DFT results

## rock-salt uranium antimonide, (110) facet, 8.6 Å slab
r²SCAN results
calculated bandgap: 0.00 eV
experiment: bulk USb (NaCl type, Fm-3m): band gap = 0 eV (metallic, no gap)

## Ta2RuRhGaAl (No. 38)
HSE06 results
calculated bandgap: 0.00 eV

## Ti6Ru5Ir (Immm), (001) surface, 19.4 Å film
HISS results
calculated bandgap: 0.00 eV

## ordered CdSe0.25S0.25Te0.5 (No. 6)
PBEsol0 results
calculated bandgap: 1.45 eV

## MgCd3Zn2Se6 (No. 8)
r²SCANh results
calculated bandgap: 1.99 eV

## Y2Sb (P4/nmm), (100) surface, 6.6 Å film
HSE06 results
calculated bandgap: 0.00 eV

## LiAuS2 (No. 12), (100) facet, 13.4 Å slab
HSE06 results
remark: doubtful: two programs disagree under PBEsol
calculated bandgap: 1.16 eV

## ordered Zr0.5Ti0.5O2 (No. 109), (110) facet, 9.4 Å slab
HSE06 results
calculated bandgap: 4.70 eV
experiment: bulk Zr0.5Ti0.5O2 (alloy, Pbcn): band gap = 3.65 eV (diffuse reflectance at room temperature)

## Mg4ScRh5 (No. 123), (110) facet, 8.8 Å slab
PBEsol results
calculated bandgap: 0.00 eV

## AgPS (No. 62), (100) facet, 17.7 Å slab
HSE06 results
calculated bandgap: 0.77 eV

## Ti5Ru (No. 123), (110) facet, 6.4 Å slab
PBEsol results
calculated bandgap: 0.00 eV

## LaLu3O4Bi4S8 (I4mm)
r²SCAN+D3(BJ) results
calculated bandgap: 0.92 eV

## CoAu8 (No. 139), (100) facet, 8.7 Å slab
r²SCAN results
remark: not the ground state
calculated bandgap: 0.00 eV

## Sn3SiO8 (P3)
PBEsol results
calculated bandgap: 2.35 eV

## KBiSeTe (No. 160), (11-20) facet, 10.9 Å slab
HSE06 results
calculated bandgap: 1.76 eV

## Pd5Ag (P4/mmm), (110) surface, 11.7 Å film
HSE06 results
calculated bandgap: 0.00 eV

## Ta3Te2 (No. 139), free-standing 2D crystal, number of layers: 1
r²SCAN+rVV10 results
calculated bandgap: 0.00 eV

## BaSF (C2/m), (100) surface, 11.7 Å film
HSE12s results
calculated bandgap: 2.88 eV
experiment: bulk BaSF (C2/m): band gap = 2.7 eV (optical reflectance)

## Hf4RuCo (P4/mmm)
PBEsol+DMFT results
calculated bandgap: 0.00 eV

## ordered TlBr0.8I0.2 (No. 139), (110) facet, 6.6 Å slab
PBEsol results
calculated bandgap: 2.47 eV

## Ca2RuH6 (No. 225), (111) facet, 8.2 Å slab
HSE06 results
calculated bandgap: 3.90 eV

## MnCo2Al, (110) film, about 10 Å thick, with Zn for the outermost Al
r²SCAN results
calculated bandgap: 0.00 eV

## SbTeSe (C2/m), (100) surface, 6.3 Å film
r²SCAN results
calculated bandgap: 0.00 eV

## Cu2HgIn2S5 (Cm), (010) surface, 5.9 Å film
r²SCAN results
calculated bandgap: 0.21 eV